First-principles data

Crystal, Space group, Case, Method, Remark, Result, measured
monoclinic AlGaO₃, C2/m, -, PBE+D3(BJ), doubtful: it includes the strain energy of another functional's geometry, energy of mixing from Ga2O3 and Al2O3 in the C2/m structure 22.41 meV/atom, -
Ba₂SrTi₃O₉, P3̄m1, -, PBE, -, volume 12.7 Å³/atom, -
Si2GeSn, P-4m2, under +2.4% of biaxial strain in the (001) plane, LDA, -, lattice constant a 4.144 Å; lattice constant c 5.629 Å, -
Al₃Sb₂P, Cmc2₁, -, PBE, -, calculated band gap 1.30 eV, -
TiCu₂(001) surface, Cmcm, film 10.9 angstroms in thickness, r2SCAN+rVV10, -, density of states within about 0.2 eV of the Fermi level 0.631 states/eV per atom, -
CsCl-type ScAg, -, -, PET-OMat-S (machine-learned potential), -, volume 20.3 Å³/atom, volume 19.86 Å³/atom (diffraction)
NaNO2, Imm2, -, PBE0@PBE, -, calculated band gap 5.15 eV, "optical gap 3.14 eV (single crystal, 298 K, approximate, optical absorption edge)"
HfSn₂SiO₈, Pmmm, -, PBEsol, -, density 7.034 g/cm³; mean distance to the nearest neighbour 1.958 Å; lattice constant a 3.086 Å; lattice constant b 6.580 Å; lattice constant c 6.651 Å; mean distance from Sn to its 6 nearest neighbours 2.067 Å, -
AuSbTe₂(112̄0) surface, R3m, film 4.1 angstroms in thickness, PBE, -, surface energy 0.22 J/m2, -
InGaAl₂Sb₄(010) surface, Cm, film 8.8 angstroms in thickness, revPBE+D3, -, ionization potential 4.48 eV, -
Sn2GeSi9, Cm, -, PBEsol, -, calculated band gap 0.20 eV, -
Mo (molybdenum), -, "(001) facet, film 11.1 angstroms in thickness", PBE, -, mean distance to the nearest neighbour 2.675 Å; distance between the film's outermost nuclei 9.159 Å; shortest distance between two atoms 2.632 Å, -
CdBr₂ (cadmium dibromide), -, "gold on the cadmium site in a sheet, 1 in every 12 substituted", HSE06, -, calculated widest gap near the Fermi level 2.010 eV; calculated gap between filled and empty levels 1.552 eV; net spin moment of the cell 1 μB; largest spin moment on one atom 0.401 μB, -
CaI2, Pnnm, -, PBEsol, -, calculated widest gap near the Fermi level 3.339 eV; calculated gap between filled and empty levels 3.339 eV, CaI2 (P-3m1): band gap 6.0 eV
GeSi2, C2/m, -, HSE06@PBE, -, calculated band gap 0.93 eV, -
Sb₄S₃SeTe₂, -, "tin on the antimony site (site 3 of 4) in a sheet, 1 in every 16 substituted", PBE, -, largest spin moment on one atom 0.137 μB, -